Calculated properties

According to HSE06@PBE, quartz-type germanium(IV) oxide (biaxially strained by -1% in the (10-10) plane) has a calculated band gap of 5.06 eV. Experiment gives unstrained GeO2 (hexagonal, quartz type, P3121) a band gap of 6.6 eV.
At the PBE+D3 level, Ga3AlN4 (space group Pm) (-3% biaxial strain in the (001) plane, other dimensions held) shows a calculated band gap of 2.74 eV. In experiments on Ga3AlN4 (alloy, P63mc), the band gap is 3.95 eV (film, 106 nm, 300 K, spectroscopic ellipsometry).
At the r2SCAN meta-GGA level, Y2InGaO6 (space group R3) (at 4 GPa) shows a calculated band gap of 3.58 eV.
According to r2SCAN meta-GGA, calcium metastannate (space group No. 160) has a calculated band gap of 2.65 eV. In experiments on CaSnO3 (Pnma), the band gap is 4.6 eV (powder, diffuse reflectance).
At the r2SCAN+D3(BJ) level, Mo1 Re1 S2 Se2 (space group No. 187) (biaxially strained by +1% in the (0001) plane) shows a calculated band gap of 0.00 eV.
At the optB88-vdW level, Hf1 S1 Se1 (space group No. 156) (+4.5% [0001] uniaxial strain, lateral dimensions fixed) shows a calculated band gap of 0.79 eV.
According to DFT-LDA, Mn3 O8 V1 (space group No. 47) has a calculated band gap of 0.00 eV.
At the PBE+D3(BJ) level, rock-salt rubidium bromide (space group No. 225) (biaxially strained by +2% in the (001) plane) shows a calculated band gap of 4.32 eV. As measured, unstrained RbBr (Fm-3m) has a band gap of 7.7 eV (single crystal).
According to DFT (PBEsol), ordered Hf<sub>0.5</sub>Zr<sub>0.25</sub>Ti<sub>0.25</sub>O<sub>2</sub> (space group No. 6) (-0.8% [010] uniaxial strain) has a calculated band gap of 3.03 eV.
According to DFT-LDA, NaS (space group F-43m) has a calculated band gap of 0.00 eV.
At the DFT (PBEsol) level, Li1 Mn2 O3 (space group No. 15) (remark: not the ground state) shows a calculated band gap of 0.00 eV.
At the DFT (PBEsol) level, In1 O3 Sc1 (space group No. 155) (-0.5% [1-100] uniaxial strain) shows a calculated band gap of 2.88 eV.
According to DFT-LDA, Al1 Fe2 Mn1 (space group No. 166) (biaxially strained by +1% in the (11-20) plane) has a calculated band gap of 0.00 eV.
According to r2SCAN meta-GGA, Al1 Cu2 I1 N2 (space group No. 119) has a calculated band gap of 0.00 eV.
According to HSE06 hybrid DFT, Ge1 O8 Si1 Ta1 Y1 (space group No. 119) has a calculated band gap of 5.07 eV.
According to DFT (PBEsol), anti-NiAs-type niobium(III) nitride (5 GPa) has a calculated band gap of 0.00 eV. Experimentally, NbN (phase not stated) at ambient pressure has a band gap of 0 eV (a metal, no gap).